Calculated properties

formula  symmetry  case  lab value  theory  remark  result
NiSnO2  P63/mmc  -  -  DFT (r2SCAN)  not the ground state  E_f -0.98 eV atom⁻¹
Sc4Se4TeS  C2/m  -  -  DFT (PBEsol)  -  polycrystalline P-wave velocity 4.519 km s⁻¹; polycrystalline transverse sound velocity 2.680 km s⁻¹; θD from elastic constants 306.3 K
Cu2Pt  Cmcm  -  -  AM05  -  volume 12.7 Å3/atom
MgPt2In  I4/mmm  -1.5% biaxial strain in the (001) plane  -  DFT (r2SCAN)  -  average DOS within approximately ±0.2 eV of the Fermi level 0.205 states/eV per atom; mean Fermi velocity ⟨vF⟩ 11.78 10⁵ m/s; strain energy 5.112 meV atom⁻¹; mean in-plane stress (negative in compression) -3.555 GPa
GaSbSeTe2  C2/m  -  -  r2SCAN+D3(BJ)  -  frequency of the lowest Γ-point optical mode (negative values denote imaginary frequencies) 20.33 cm⁻¹
MgCd2SSe2  P3m1  -  -  RPA@r2SCAN  -  E_f -0.99 eV atom⁻¹
magnesium telluride (MgTe)  F-43m  -  MgTe (P63mc): volume 33.00 Å³/atom (diffraction)  PET-MAD-S 1.6 (machine-learned potential)  -  volume 33.7 Å3/atom
NaGeSb  R3m  -  -  vdW-DF  -  volume 30.4 Å3/atom
Ti3Ru5  P-6m2  -  -  PET-OMAD-S (machine-learned potential)  -  E_f -0.13 eV atom⁻¹
Sr2ScSbO6  I4/m  -0.8% biaxial strain in the (110) plane  unstrained Sr2ScSbO6 (tetragonal): static permittivity 12.5 (at 1 MHz)  DFT (r2SCAN)  -  εs 19.4
zinc-blende BeSe  F-43m  +2.4% biaxial strain in the (111) plane, other dimensions held  -  hybrid DFT (HSE06)  -  frequency of the lowest Γ-point optical mode (negative values denote imaginary frequencies) 471.2 cm⁻¹
BaPdCdGa  R3m  -2% uniaxial strain along [0001]  -  DFT (PBEsol)  -  frequency of the lowest Γ-point optical mode (negative values denote imaginary frequencies) 67.39 cm⁻¹
TiMo3S6Te2  P3m1  -  -  r2SCAN+D3(BJ)  -  average DOS within approximately ±0.4 eV of the Fermi level 0.221 states/eV per atom; Voigt–Reuss–Hill shear modulus 33.40 GPa; E_VRH 82.93 GPa; C11 185.3 GPa; C12 49.72 GPa; C13 12.35 GPa
manganese metal (Mn)  R-3m  at 5 GPa  -  r2SCAN-L  -  average DOS within approximately ±0.2 eV of the Fermi level 1.395 states/eV per atom; mean Fermi velocity ⟨vF⟩ 2.839 10⁵ m/s
Y2VFeO2Se4  C2/m  -  -  hybrid DFT (HSE06)  -  total magnetic moment per atom 0.30 μB per atom
Li2BaS2  P-3m1  -  -  DFT (r2SCAN)  -  E_f -1.85 eV atom⁻¹
SiGe4C  P3m1  +1.5% uniaxial strain along [1-100]  -  hybrid DFT (HSE06)  -  volume 18.8 Å3/atom
HfV3C2N2  P3m1  -  -  DFT (PBEsol)  -  C33 565.7 GPa; C44 177.0 GPa; νH 0.256; polycrystalline P-wave velocity 7.897 km s⁻¹; polycrystalline transverse sound velocity 4.520 km s⁻¹; θD from elastic constants 701.3 K
barium silicide (BaSi2)  P6/mmm  -1% uniaxial strain along [11-20]  -  DFT-LDA  -  frequency of the lowest Γ-point optical mode (negative values denote imaginary frequencies) -82.27 cm⁻¹
corundum-type vanadium trioxide  -  -  formation enthalpy -1228 kJ/mol (298 K)  DFT (r2SCAN)  -  E_f -2.64 eV atom⁻¹
Rh2ZnIn  P4/mmm  +2% biaxial strain in the (110) plane  -  HISS  -  calculated energy band gap 0.00 eV
Cu6TaVTe8  P-4m2  -  -  PET-OMat-S (machine-learned potential)  -  frequency of the lowest Γ-point optical mode (negative values denote imaginary frequencies) 36.40 cm⁻¹; mean phonon thermal conductivity κph at a temperature of 300 K 4.482 W/m·K; phonon thermal conductivity perpendicular to the c-axis at 300 K 4.375 W/m·K; κL along the c axis at 300 K 4.696 W/m·K; κl,avg (300 K, no isotope scattering) 4.536 W/m·K
ordered In0.625Ga0.375P  R3m  -  -  GFN1-xTB (tight binding)  -  volume 24.7 Å3/atom
Ca5Mg3Si4  P-43m  -  -  DFT (r2SCAN)  doubtful  harmonic average of the effective mass of holes over crystal directions 2.955 mₑ
ScAl5N6  P3m1  -  -  PET-OMAD-S (machine-learned potential)  -  E_f -1.49 eV atom⁻¹
ZnScZr2  P4mm  -  -  MS0  -  E_f -0.18 eV atom⁻¹
Mg4N2ClI  R-3m  -  -  DFT (PBEsol)  -  volume 15.6 Å3/atom
GaAl6BN8  P-4m2  -  -  DFT (r2SCAN)  -  unit cell dimension a 6.087 Å; length of lattice vector c 4.279 Å; mass density 3.713 g cm⁻³; mean nearest-neighbour (NN) spacing 1.802 Å; shortest Ga nearest-neighbour distance 1.947 Å; maximum first-shell Ga–neighbour separation r_max 1.947 Å
RbAsH2  Cm  on the lattice of CsAsH2  -  HSE06@PBE  -  calculated energy band gap 2.12 eV
ordered Mo0.375W0.625  Pmm2  -  -  r2SCAN+SOC  -  average DOS within approximately ±0.2 eV of the Fermi level 0.376 states/eV per atom
CuCoP  F-43m  -  -  SCAN+rVV10  -  E_f -0.16 eV atom⁻¹
ordered HgSe0.5Te0.5  P3m1  -  -  BEEF-vdW  without LO-TO splitting  highest-frequency Γ mode without LO–TO splitting 150 cm⁻¹